Zr₂CN (No. 123) (1:1 superlattice) was studied in HSE, where its computed band-gap energy equals 0.00 eV.

AlGaTe2 (P4/nmm) (2 + 2 superlattice) was studied in HSE (remark: doubtful: it includes the strain energy of another functional's geometry), where its ΔHf equals -0.26 eV atom⁻¹.

InAgSe₂ (No. 166) was studied in r²SCAN, where its cell volume per atom equals 22.6 Å^3/atom. When InAgSe2 (I-42d) is measured, the volume is 27.27 Å³/atom (diffraction).

Within HSE, WZrSe₄ (No. 160) (2:2 superlattice) is found to have a computed band-gap energy of 0.00 eV.